{"formula": "TiMoTaC3", "sg": "C2/m", "xc": "PET-OMat-S (machine-learned potential)", "ΔE_f [eV atom⁻¹]": -0.5}
{"formula": "Sc3Ag2Cu", "sg": "P-3m1", "xc": "r²SCAN+rVV10", "ΔE_f [eV atom⁻¹]": -0.3}
{"formula": "CsIrS2", "sg": "R3m", "xc": "rVV10", "ΔE_f [eV atom⁻¹]": -0.8}
{"formula": "Ti3Ta3Si4", "sg": "Amm2", "xc": "PET-OMat-S (machine-learned potential)", "ΔE_f [eV atom⁻¹]": -0.7}
{"formula": "HfZrTaNbSn2", "sg": "Ama2", "xc": "PET-OMAD-S (machine-learned potential)", "ΔE_f [eV atom⁻¹]": -0.4}
{"formula": "CdMg3Se4", "sg": "I-42m", "xc": "DFT-HSE06", "ΔE_f [eV atom⁻¹]": -1.3}
{"formula": "MgPt2Ga", "sg": "Fm-3m", "xc": "MS1", "ΔE_f [eV atom⁻¹]": -0.7}
{"formula": "FeSnPb2O6", "sg": "R-3", "case": "R-3-ordered, unlike-pair fraction 0%", "xc": "DFT-r2SCAN", "remark": "doubtful: it includes the strain energy of another functional's geometry", "ΔE_f [eV atom⁻¹]": -1.4}
{"formula": "Al2Cu", "sg": "I41/amd", "xc": "r²SCAN-L", "ΔE_f [eV atom⁻¹]": -0.1, "experiment": "Al2Cu (θ, I4/mcm): formation enthalpy -40.2 kJ/mol, or -0.139 eV/atom"}
{"formula": "MgNbOsAl", "sg": "F-43m", "xc": "N12", "ΔE_f [eV atom⁻¹]": -0.3}
{"formula": "MgSnBi2", "sg": "Pmmn", "xc": "MACE-MPA-0 (machine-learned potential)", "ΔE_f [eV atom⁻¹]": 0.0}
{"formula": "carbon ditelluride (CTe2)", "sg": "P42/mnm", "xc": "r²SCAN+D3(BJ)", "ΔE_f [eV atom⁻¹]": 1.1}
{"formula": "MgBePb2P4", "sg": "I-4", "xc": "DFT-PBEsol", "ΔE_f [eV atom⁻¹]": 0.0}
{"formula": "MgIrAgIn", "sg": "P-42m", "xc": "DFT-r2SCAN", "ΔE_f [eV atom⁻¹]": -0.2}
{"formula": "PdSnSe4", "sg": "C2/m", "case": "input structure in space group P-1", "xc": "r²SCAN+rVV10", "ΔE_f [eV atom⁻¹]": -0.4}
{"formula": "titanium disulfide (TiS2)", "sg": "C2/m", "xc": "rSCAN", "remark": "doubtful: it includes the strain energy of another functional's geometry", "ΔE_f [eV atom⁻¹]": -1.3, "experiment": "TiS2 (P-3m1): formation enthalpy -426.9 kJ/mol, or -1.475 eV/atom (powder, combustion calorimetry)"}
{"formula": "CBrN", "sg": "R3m", "xc": "DFT (LDA)", "remark": "doubtful: it includes the strain energy of another functional's geometry", "ΔE_f [eV atom⁻¹]": 0.4, "experiment": "CBrN (Pmmn): formation enthalpy 33.58 kcal/mol (298 K)"}
{"formula": "Au2AgSb", "sg": "P4/mmm", "xc": "PET-OMat-S (machine-learned potential)", "ΔE_f [eV atom⁻¹]": 0.0}
{"formula": "Co3Ni", "sg": "R-3m", "xc": "DFT-r2SCAN", "remark": "doubtful: it includes the strain energy of another functional's geometry", "ΔE_f [eV atom⁻¹]": 0.0}
{"formula": "SbGa3P4", "sg": "P3m1", "xc": "PBEsol+D3(BJ)", "ΔE_f [eV atom⁻¹]": -0.1}
{"formula": "ScMnNS", "sg": "P4/mmm", "xc": "DFT (LDA)", "ΔE_f [eV atom⁻¹]": -1.1}
{"formula": "BaSr3Zr4O12", "sg": "Amm2", "xc": "BLYP", "remark": "doubtful: it includes the strain energy of another functional's geometry", "ΔE_f [eV atom⁻¹]": -3.5}
{"formula": "Hf3IrPdIn3", "sg": "P-6", "xc": "SevenNet-l3i5 (machine-learned potential)", "ΔE_f [eV atom⁻¹]": -0.6}
{"formula": "In3AlN2As2", "sg": "Pmm2", "xc": "DFT (LDA)", "remark": "doubtful: it includes the strain energy of another functional's geometry", "ΔE_f [eV atom⁻¹]": -0.2}
{"formula": "In3Ga2P2As3", "sg": "Cm", "xc": "DFT-r2SCAN", "ΔE_f [eV atom⁻¹]": -0.4}
{"formula": "TaFe4Hg", "sg": "F-43m", "xc": "DFT-HSE06", "ΔE_f [eV atom⁻¹]": 0.1}
{"formula": "RbBeP", "sg": "P63/mmc", "xc": "mBEEF", "ΔE_f [eV atom⁻¹]": -0.5}
{"formula": "Ti3VN2", "sg": "Imma", "xc": "DFT (LDA)", "remark": "doubtful: it includes the strain energy of another functional's geometry", "ΔE_f [eV atom⁻¹]": -1.7}
{"formula": "MnPtGa2", "sg": "P4/mmm", "xc": "MACE-MPA-0 (machine-learned potential)", "remark": "not the ground state", "ΔE_f [eV atom⁻¹]": -0.3}
{"formula": "Cd3SnS3Te", "sg": "Amm2", "xc": "DFT-PBEsol", "ΔE_f [eV atom⁻¹]": -0.4}
{"formula": "CrPt4PdP", "sg": "P4/mmm", "xc": "PET-OMat-S (machine-learned potential)", "ΔE_f [eV atom⁻¹]": -0.3}
{"formula": "Tl2YBiS4", "sg": "P-1", "xc": "DFT-r2SCAN", "remark": "doubtful: it includes the strain energy of another functional's geometry", "ΔE_f [eV atom⁻¹]": -0.9}